Simulation summary

PBEsol predicts that the (10$\bar{1}$0) face of NbZr$_2$N$_3$ (P$\bar{3}$m1) (11.0 Å film) has a DOS within ~0.2 eV of E$_F$ of 0.456 states/eV per atom.
PBE predicts that Zr2Hf4C5N (C2) has a heat of formation of -1.12 eV/atom.
SCAN predicts that substitutional Co on the Ni site (site 2 of 3) in Ni$_3$PtSi$_4$ (P4mm) (8.33% Co) has a DOS within ~0.4 eV of E$_F$ of 0.234 states/eV per atom.
HSE06 predicts that Ga$_3$InCu$_4$O$_8$ (P2/m) has a theoretical max. energy gap near E$_F$ of 2.153 eV and a theoretical ε(lowest unoccupied) − ε(highest occupied) of 2.153 eV.
optB88-vdW gives a neutral Sn vacancy in PbSnSSe (R3m) (28-atom cell, from the pure elements) (remark: doubtful: it includes the strain energy of another functional's geometry) an E$_f$ of 1.36 eV.
PET-OMat-S+D3(BJ) (machine-learned potential) predicts that InAlPBi (Cm) has a volume per atom of 28.7 Å^3/atom.
optB88-vdW predicts that NiTiGe$_2$ (Pmn2$_1$) has a theoretical E$_{gap}$ of 0.00 eV.
LDA gives C substituting for N (site 2 of 4) in BaCa3Zn2N4 (Amm2) (1 in 12) (remark: doubtful: the moment doesn't fit the electron count, so bands are partly filled on this k-mesh) a total magnetization of the cell of 0.505 μ_B and a maximum spin magnetic moment on a single atom of 0.093 μ_B.
PET-MAD-S 1.6 (machine-learned potential) predicts that SrCsBr$_2$Cl (Pm) has a volume per atom of 40.5 Å^3/atom.
PBE+D3(BJ) predicts that substitutional Sb on the Se site in ordered WS$_{1.75}$Se$_{0.25}$ (P3m1) (1 in 4) (remark: doubtful: the moment doesn't fit the electron count, so bands are partly filled on this k-mesh) has a total magnetization of the cell of 0.625 μ_B and a maximum spin magnetic moment on a single atom of 0.071 μ_B.
PBE predicts that zinc-blende CdTe (F-43m) has a highest phonon frequency at q = 0 for the cell used in the calculation of 136.5 1/cm.
r2SCAN+SOC gives substitutional Ge on the Si site (next to 2 Ni, 4 Pt and 5 Si) in NiPtSi$_2$ (Pm) (8.33% Ge) a DOS within ~0.4 eV of E$_F$ of 0.262 states/eV per atom.
r2SCAN predicts that the (111) face of Cs$_2$GeI$_6$ (Fm$\bar{3}$m) (13.1 Å film) has a work function φ of 5.71 eV.
r2SCAN+rVV10 predicts that substitutional Sb on the Si site in MnP-type nickel monosilicide (1 in 16) (remark: doubtful: it includes the strain energy of another functional's geometry) has a substitution energy E$_{sub}$ of 1.60 eV.
PBE predicts that Ba$_2$KAsBr$_2$ (Amm2) has a volume per atom of 39.2 Å^3/atom.
GFN1-xTB (tight binding) predicts that alpha-germanium has a polycrystalline shear modulus in the Voigt-Reuss-Hill approximation of 32.27 GPa, an E$_{Hill}$ of 83.92 GPa, an elastic tensor component C$_{11}$ of 104.1 GPa, an elastic tensor component C$_{12}$ of 53.10 GPa, an elastic tensor component C$_{44}$ of 37.79 GPa and an isotropic Poisson ratio (VRH) of 0.300. In experiments on Ge (Fd-3m), the shear modulus is 55 GPa (polycrystal, 298 K), the Young's modulus is 141 GPa (orientation average), the C11 is 129 GPa (diamond), the C12 is 48 GPa (single crystal, 300 K), the C44 is 68.3 GPa (single crystal, 300 K) and the Poisson's ratio is 0.278 (diamond cubic, 125 to 375 K).
PET-OMat-S (machine-learned potential) gives Cu$_2$Co (I4/mmm) a volume per atom of 11.5 Å^3/atom.
MACE-MPA-0 (machine-learned potential) predicts that the (111) surface of cubic Ag2O (Pn-3m) (5.6 Å film) has a surface energy γ of 0.50 J/m^2.
PBEsol predicts that a neutral Mo vacancy in W2MoN3 (P-6m2) (under +2% of biaxial strain in the (0001) plane, 24-atom cell) has an average outward displacement of the defect's nearest neighbors of 0.023 Å and a maximum change in position of a host atom of 0.091 Å.
PBE gives Cu substituting for Zn (site 1 of 2) in MgZnO2 (P3m1) (1 in 8) (remark: doubtful: it includes the strain energy of another functional's geometry) a substitution energy E$_{sub}$ of 2.76 eV.
r2SCAN predicts that magnesium scandium sulfide thiospinel has a volume per atom of 21.7 Å^3/atom. In experiments on MgSc2S4 (Fd-3m), the volume is 21.43 Å³/atom (diffraction).
r2SCAN gives the (0001) face of delta-Ni$_2$Al$_3$ (9.8 Å film) (remark: doubtful: it includes the strain energy of another functional's geometry) a surface energy γ of 1.85 J/m^2.
optB86b-vdW gives the (11-20) surface of WSiC2 (P3m1) (7.7 Å film) a work function φ of 4.77 eV.
PBE gives a neutral Nb vacancy in Nb$_2$TaN$_3$ (P$\bar{6}$m2) (24-atom cell) a DOS within ~0.4 eV of E$_F$ of 0.304 states/eV per atom.
PBEsol predicts that Ni substituting for Cr (next to 4 Cr and 4 Si) in Cr3Si (Fm-3m) (1 in 24) (remark: doubtful) has a substitution energy E$_{sub}$ of -0.47 eV.
PBE gives a (11$\bar{2}$0) slab of MgSiAs$_2$ (magnesium silicon arsenide) (about 10 Å thick (on the ordered crystal's own axes), with Bi for the outermost As) an IP of 4.32 eV.
LDA gives an ultrathin sheet of PtPdCl$_4$ (Pc) (2 layers) an IP of 6.53 eV.
MACE-MPA-0 (machine-learned potential) predicts that the (001) surface of PdNiSi2 (P21/m) (17.5 Å film) has a surface energy γ of 1.56 J/m^2.
PET-OMat-S (machine-learned potential) gives NiPtLaSi$_2$ (I4mm) an elastic tensor component C$_{44}$ of 67.28 GPa.
vdW-DF2 predicts that substitutional Lu on the Ba site in tetragonal barium peroxide (I4/mmm) (1 in 8) has a total magnetization of the cell of 1 μ_B and a maximum spin magnetic moment on a single atom of 0.518 μ_B.
PET-MAD-S 1.6 (machine-learned potential) predicts that the (11-20) surface of InAlSb2 (P3m1) (9.1 Å film) has a surface energy γ of 0.47 J/m^2.
LDA gives a neutral $\mathrm{V_{Te}}$ center (site 4 of 4) in trigonal ordered MoS$_{0.5}$Se$_{0.5}$Te (P3m1) (36-atom cell, from the pure elements) (remark: doubtful: it includes the strain energy of another functional's geometry) an E$_f$ of 2.46 eV.